Simulation summary

molybdenum (P6_3/mmc) by r²SCAN-L → mean atomic volume 16 Å³ per atom [measured: Mo (Im-3m): volume = 15.59 Å³/atom (diffraction)]
Lu5N3O3 (Pmm2) by r2SCAN → mean atomic volume 18 Å³ per atom
MgTiPt6 (P4/mmm) by PET-OMat-S (machine-learned potential) → mean atomic volume 15 Å³ per atom
AlLiF6 (Fm-3m) by r2SCAN → mean atomic volume 13 Å³ per atom
YAg2Si2 (I4/mmm) by SCAN+rVV10 → mean atomic volume 18 Å³ per atom
Ge9Si7 (P3m1) by r2SCAN → mean atomic volume 22 Å³ per atom
Ti2CSb (P63/mmc) by HISS → mean atomic volume 14 Å³ per atom
VNi3Si2 (P-6m2) by MACE-MPA-0 (machine-learned potential) → mean atomic volume 12 Å³ per atom
Ti4MoSi3 (Cmmm), pressure: 4 GPa by PET-OMAD-S (machine-learned potential) → mean atomic volume 14 Å³ per atom
La2Ir4GaSi3 (P-4m2) by r2SCAN → mean atomic volume 18 Å³ per atom
Pd3Si4 (R-3m), (0001) in-plane biaxial strain of +1.2% by r2SCAN → mean atomic volume 16 Å³ per atom
Ti4VIn3 (I4/mmm), uniaxial strain ∥ [100]: +1% by r2SCAN → mean atomic volume 18 Å³ per atom
Ba3Mg4Zn2Sb6 (P31m), uniaxial strain ∥ [11-20]: -0.8% by r2SCAN → mean atomic volume 31 Å³ per atom
Sn2Ge3Se5 (Immm), -1.5% biaxial strain in the (001) plane by vdW-DF2 → mean atomic volume 27 Å³ per atom
LaTaN2O (Fmmm), uniaxial strain ∥ [100]: +1.5% by PBEsol → mean atomic volume 13 Å³ per atom
MgAu5Ag2 (I4/mmm), -0.75% biaxial strain in the (100) plane by PBEsol → mean atomic volume 17 Å³ per atom
Sn5C4O (R-3m) by HISS → mean atomic volume 14 Å³ per atom
Ti2Co5NiAl4 (I4/mmm), +0.5% uniaxial strain along [001] by PBEsol → mean atomic volume 12 Å³ per atom
Ta7Co (Pm-3), (001) in-plane biaxial strain of -0.75% by PBEsol → mean atomic volume 17 Å³ per atom
CaAl2Te4 (I422), +3% biaxial strain in the (110) plane by PBEsol → mean atomic volume 31 Å³ per atom
strontium metatantalate (P4/mmm), (001) in-plane biaxial strain of +1% by PET-OMAD-S (machine-learned potential) → mean atomic volume 14 Å³ per atom [measured: unstrained SrTa2O6 (Pnma): volume = 13.12 Å³/atom (diffraction)]
In3Te4 (R-3m), uniaxial strain ∥ [1-100]: +1.6% by r²SCAN+D3(BJ) → mean atomic volume 31 Å³ per atom
Ti2Cu4Ni2B (I4/mmm) by HSE06 → mean atomic volume 12 Å³ per atom
benitoite-type BaSi4O9 by SevenNet-l3i5 (machine-learned potential) → mean atomic volume 13 Å³ per atom
α-carbon tetrafluoride, pressure: 1 GPa by r²SCAN+D3(BJ) → mean atomic volume 11 Å³ per atom [measured: CF4 (C2/c) at ambient pressure: volume = 13.32 Å³/atom (diffraction)]
AlGa3S4I4 (Cm) by LDA → mean atomic volume 27 Å³ per atom
Cd3ZnS3Te (P3m1) by N12 → mean atomic volume 26 Å³ per atom
Ga2Al2PAs3 (P3m1), uniaxial strain ∥ [0001]: +1% by LC-ωPBE → mean atomic volume 21 Å³ per atom
Ge8H19AlCl2N2 (P2_1) by LDA → mean atomic volume 14 Å³ per atom
Al2NO (R-3m) by PBEsol → mean atomic volume 10 Å³ per atom
Ca2Ta2Ni11Pd (I4/mmm) by PBEsol → mean atomic volume 13 Å³ per atom
YAu2Al2 (I4/mmm) by r2SCAN → mean atomic volume 20 Å³ per atom